[MACE-MPA-0 (machine-learned potential)] VRh in P4/mmm: volume = 13.7 Å³ per atom [measured: volume 13.58 Å³/atom (diffraction)]
[GAM] NaLiPbGeBr3Cl3 in R3, rhombohedral, superlattice with a 1 + 1 repeat: mean electron effective mass = 0.88 electron masses
[Stillinger-Weber (force field)] ZnCdSe2 in R3m, 1 + 1 superlattice: volume = 25.1 Å³ per atom
[r²SCAN] AuIn2 in P63/mmc, hexagonal: density = 10.10 g/cm³, mean distance to the nearest neighbour = 2.837 Å, lattice constant a = 3.569 Å, lattice constant c = 12.72 Å, mean distance from Au to its 6 nearest neighbours = 2.837 Å [measured: AuIn2 (Fm-3m): density 10.3 g/cm³]
[PET-OMAD-S+D3(BJ) (machine-learned potential)] InBiTeSe in R-3m, rhombohedral, superlattice with a 2 + 2 repeat (remark: doubtful: it relaxed to a cell whose proportions differ from the given one's by over 8%): shear modulus (Hill average) = 17.15 GPa, Young's modulus (Hill average) = 45.49 GPa, elastic constant C11 = 76.89 GPa, elastic constant C12 = 31.48 GPa, elastic constant C13 = 39.90 GPa, elastic constant C33 = 40.90 GPa
[r²SCAN] Hg3ZnSeSTe2 in P3m1, 3 + 3 superlattice: density = 7.163 g/cm³, mean distance to the nearest neighbour = 2.599 Å, lattice constant a = 4.383 Å, lattice constant c = 43.20 Å, mean distance from S to its 4 nearest neighbours = 2.605 Å, mean distance from Se to its 4 nearest neighbours = 2.655 Å
[PBEsol] UCo2Pt2Sn in Imm2, 1 + 1 superlattice (remark: doubtful): density of states within about 0.4 eV of the Fermi level = 1.344 states/eV per atom, spin polarisation near the Fermi level = 47.37 %, largest spin moment on one atom = 1.254 μB
[PBEsol] SnGeSe4 in I-4, tetragonal, superlattice with a 1 + 1 repeat: onset of strong absorption (10 per μm) = 1.794 eV, reflectance at 589 nm = 36.15 %, refractive index at 589 nm = 3.679, extinction coefficient at 589 nm = 1.075, refractive index at 193 nm = 1.561, extinction coefficient at 193 nm = 2.117
[SevenNet-l3i5 (machine-learned potential)] YBiO4 in C2/c, monoclinic: elastic Debye temperature = 368.7 K
[r²SCAN] L12 TiAl3 in Pm-3m: calculated band gap = 0.00 eV [measured: TiAl3 (phase not stated): band gap 0 eV (metallic, no gap)]
[PBEsol] PdAg2Au2 in Pmmm, orthorhombic, superlattice with a 1 + 1 repeat: volume = 16.3 Å³ per atom
[LDA] V2AlC MAX phase: density of states within about 0.4 eV of the Fermi level = 0.556 states/eV per atom
[LAK] Li2TiCrSe4 in P2/m, monoclinic: density of states within about 0.4 eV of the Fermi level = 0.335 states/eV per atom, spin polarisation near the Fermi level = 97.23 %, largest spin moment on one atom = 3.283 μB
[TASK] NbS2H, isolated sheet, 2L, parallel orientation, S eclipsing S: ionization potential = 6.75 eV
[AM05] VCrW6 in Pmmm, orthorhombic, superlattice with a 1 + 1 repeat: density of states within about 0.4 eV of the Fermi level = 0.500 states/eV per atom
[rVV10] Mn4Al2InGa in P4/mmm, tetragonal, superlattice with a 2 + 2 repeat: calculated band gap = 0.00 eV